RuRh (#187) by r2SCAN → heat of formation 0.0 eV per atom
Sn4Te3S (Pmn21) by HSE06 → theoretical energy gap 0.6 eV
MgScSe2 (P4/mmm), no spin by r2SCAN → heat of formation -1.6 eV per atom
La$_2$CoGaO$_6$ (#51) by r2SCAN+rVV10 → theoretical energy gap 1.0 eV
alpha-quartz SiO$_2$, no spin by r2SCAN → volumetric mass density 2.63 g cm⁻³, E$_{coh}$ 6.47 eV per atom; vs experimental value: SiO2 (quartz, P3121): cohesive energy = 1851 kJ/mol (0 K); SiO2 (α-quartz, P3121): density = 2.648 g/cm³
BaGe2O5 (Cmce) by DD-r2SCANH with spin-orbit coupling → theoretical energy gap 5.2 eV
Sr4MoO6 (R-3c) by r2SCAN+rVV10 → B$_0$ 107 GPa
Cu (#225), no spin by r2SCAN+rVV10 → volumetric mass density 9.34 g cm⁻³, E$_{coh}$ 4.13 eV per atom, total density of states (TDOS) at E$_F$ 0.283 per eV per atom; vs experimental value: Cu (Fm-3m): cohesive energy = 337.4 kJ/mol (atomization energy); Cu (fcc, Fm-3m): density = 8.93 g/cm³
TlFeMo$_2$O$_8$ (#62) by r2SCAN+U+rVV10 → heat of formation -1.8 eV per atom
epsilon-Ag3Sn (Pmmn) by r2SCAN → volume 19 Å³ per atom; vs experimental value: volume = 18.49 Å³/atom (diffraction)
Ca$_2$Sn$_2$O$_5$Cl$_2$ (#139) by HSE06 → theoretical smallest direct gap 3.98 eV, theoretical band gap with SOC 3.35 eV
SrPd$_6$Cu$_6$(011) (#71) by RPA, on RPBE's structures → RPA adsorption energy of CO -1.34 eV
BaMg$_{11}$Ag (#12) by r2SCAN → volume 25 Å³ per atom
Li$_{24}$TiNb$_7$O$_{32}$ (#8) by r2SCAN (remark: the magnetic order is undecided) → largest atomic magnetic moment 0.62 μB, volume magnetization μ$_{0M}$ 0.02 T, E(lowest non-FM order) − E(FM) 0.0 meV per magnetic atom
ordered CdSe$_{0.8}$S$_{0.2}$ (#156), silver-for-cadmium substitution by r2SCAN+rVV10, against HSE06's band edges → acceptor energy level E$_A$ measured from the top of the valence band 0.84 eV, depth ΔE of the deepest defect level from the closer of E$_c$ and E$_v$ 0.73 eV
YbAu$_3$(012) (#59) by r2SCAN+rVV10 → specific surface energy 1.3 J/m2
Sn$_2$Ge$_2$O$_7$ (#2) by r2SCAN → volume 14 Å³ per atom
Ag$_2$Zn$_3$(111) (#12) by r2SCAN → r²SCAN ΔE$_{ads}$(H) 0.076 eV, ΔE$_{ads}$(CO) at the r²SCAN level -0.23 eV, r²SCAN adsorption energy difference ΔE_H − ΔE_CO 0.30 eV
RbLi6TaO6 (R-3m) by r2SCAN → volumetric mass density 4.73 g cm⁻³, signed distance to the hull of all other phases (positive above) -24 meV/atom, E$_{coh}$ 4.89 eV per atom
ScPtAl (Pnma), (101) surface by r2SCAN → specific surface energy 1.6 J/m2
Zn$_7$FeTa$_8$O$_{28}$ (#1) by r2SCAN (remark: the magnetic order is undecided) → magnetization M 0.1 Bohr magnetons per atom
Cu$_2$SiTe$_2$S (#44) by r2SCAN+rVV10 → volumetric mass density 5.44 g cm⁻³, signed distance to the hull of all other phases (positive above) 99 meV/atom, E$_{coh}$ 3.70 eV per atom, total density of states (TDOS) at E$_F$ 0.20 per eV per atom
Bi$_{16}$O$_{25}$ (#121) by HSE06 (remark: the magnetic order is undecided) → magnetization M 0.0 Bohr magnetons per atom
TaIr (#51) by r2SCAN → Wulff shape elongation 1.05, flatness of the minimum-surface-energy crystal shape 1, weighted surface energy of the Wulff shape 2.61 J/m2, E$_{form}$ (5 nm NP) -0.314 eV per atom, sphericity of the equilibrium crystal shape 0.94
SrAl$_{12}$ (#139) by r2SCAN → volumetric mass density 2.92 g cm⁻³, signed distance to the hull of all other phases (positive above) 50 meV/atom, E$_{coh}$ 3.51 eV per atom, total density of states (TDOS) at E$_F$ 0.41 per eV per atom
Li$_5$Nb$_7$S$_{14}$ (#15) by r2SCAN → B$_0$ 71 GPa
Fe$_7$Ga$_3$(0001) (#166) by r2SCAN → workfunction 4.3 eV
Li$_3$InO$_3$ (#163) by HSE06 → theoretical energy gap 4.7 eV
Ag5TlIn7 (Imm2) by r2SCAN → magnetization M 0.0 Bohr magnetons per atom
SmPdIn (#189) by r2SCAN → volume 23 Å³ per atom
Ti$_4$MoN$_4$ (#87) by r2SCAN → shear modulus μ 177 GPa, Young's modulus 436 GPa
Hg$_8$Zn$_3$NiTe$_{12}$ (#1) by r2SCAN+rVV10 → largest atomic magnetic moment 1.18 μB, volume magnetization μ$_{0M}$ 0.00 T, E(lowest non-FM order) − E(FM) -30 meV per magnetic atom